zirconium(III) chloride (ZrCl3) (space group P6_3/mcm, no. 193), +1% biaxial strain in the (11-20) plane by PBE+D3(BJ) → volume per atom 26.5 Å³/atom [measured: unstrained ZrCl3 (C2/m): volume = 40.84 Å³/atom (diffraction)]
ordered Zn0.5Cd0.5Te (space group P-4m2, no. 115) by SevenNet-l3i5 (machine-learned potential) → volume per atom 32.9 Å³/atom
1T-platinum(IV) selenide (space group P-3m1, no. 164), -2% uniaxial strain along [0001] by PBE+D3(BJ) → volume per atom 19.5 Å³/atom [measured: unstrained PtSe2 (P-3m1): volume = 20.18 Å³/atom (diffraction)]
ordered YSc0.5Al0.5N2 (space group R-3m, no. 166), +0.5% biaxial strain in the (10-10) plane by PET-OMat-S (machine-learned potential) → volume per atom 12.4 Å³/atom
ordered CuIn0.5Al0.5Te2 (space group I-4, no. 82) by PBEsol → volume per atom 28.4 Å³/atom
F6KRbV (space group F-43m, no. 216) by PBE+U → volume per atom 21.5 Å³/atom
C2HfTa (space group P4/mmm, no. 123), at 15 GPa by r²SCAN → volume per atom 11.2 Å³/atom
ordered Al0.5Ga1.5O3 (space group R3, no. 146) by GFN1-xTB (tight binding) → volume per atom 10.3 Å³/atom
ordered ZnS0.6Se0.4 (space group R3m, no. 160) by PET-MAD-S 1.6 (machine-learned potential) → volume per atom 20.8 Å³/atom
LuS (space group F-43m) by PBEsol → volume per atom 25.5 Å³/atom [measured: LuS (Fm-3m): volume = 19.12 Å³/atom (diffraction)]
diamond (carbon) by rVV10 → volume per atom 5.8 Å³/atom [measured: volume = 5.67 Å³/atom (313 K, diffraction)]
elemental iron (Fe) (space group Fm-3m, no. 225) by r²SCAN (remark: doubtful) → volume per atom 9.9 Å³/atom [measured: volume = 11.58 Å³/atom (diffraction)]
NaPb (space group P4/mmm) by optB88-vdW → volume per atom 28.7 Å³/atom [measured: NaPb (I41/acd): volume = 31.04 Å³/atom (diffraction)]
Au4ClN (space group I-4m2, no. 119), at 8 GPa by PBEsol → volume per atom 16.8 Å³/atom
PtReSb (space group F-43m, no. 216) by LDA (remark: doubtful) → volume per atom 19.3 Å³/atom
GeSc2Se2Te2 (space group Imm2, no. 44), -1% uniaxial strain along [001] by PBE → volume per atom 26.5 Å³/atom
AuKNa4Sb2 (space group R-3m, no. 166) by SevenNet-0+D3(BJ) (machine-learned potential) → volume per atom 27.5 Å³/atom
MoSi6W2 (space group C222, no. 21) by r²SCAN → volume per atom 13.3 Å³/atom
HfPtSe4 (space group P-3m1, no. 164), -1.5% biaxial strain in the (0001) plane by rev-vdW-DF2 → volume per atom 22.8 Å³/atom
Co3FeMnPd3 (space group Pmmm, no. 47) by LDA → volume per atom 11.9 Å³/atom
O3SnZr (space group Pm-3m, no. 221), started as Pm-3m by SevenNet-l3i5 (machine-learned potential) → volume per atom 14.8 Å³/atom
thallous chloride (TlCl) (space group Fm-3m, no. 225) by AM05 → volume per atom 33.2 Å³/atom [measured: TlCl (Pm-3m): volume = 29.68 Å³/atom (diffraction)]
Ag4CuAl5 (space group P-6m2) by PET-MAD-S 1.6 (machine-learned potential) → volume per atom 15.9 Å³/atom
ordered NiAs0.5Sb0.5 (space group P-6m2, no. 187) by PBE → volume per atom 16.1 Å³/atom